Computed values

| Compound | Symmetry | Theory | Remark | Formation enthalpy [eV/atom] | measured |
|---|---|---|---|---|---|
| NaFeNb2O6 | P4/mmm, tetragonal | DFT-PBEsol | doubtful: it includes the strain energy of another functional's geometry | -2.03 | - |
| α-WB | - | revTPSS | - | -0.46 | formation enthalpy = -63 kJ/mol, or -0.326 eV/atom (α, tetragonal Bg α-MoB-type, 298 K) |
| MgZn3S4 | Pm | DFT-PBEsol | - | -0.95 | - |
| NaCuH2O2 | P-4m2 | MACE-MPA-0 (machine-learned potential) | - | -0.98 | - |
| ordered Zn0.5Mg0.5O | P4/nmm, tetragonal | DFT-PBE | - | -1.84 | - |
| rock-salt CaO | - | SevenNet-0 (machine-learned potential) | - | -2.99 | formation enthalpy = -635 kJ/mol (298 K, Kubaschewski thermochemical tables) |
| Na2NiAlF7 | Imma | PBE+U | - | -3.19 | - |
| WSn2ReS8 | P3m1, trigonal | PBE+D3(BJ) | - | -0.37 | - |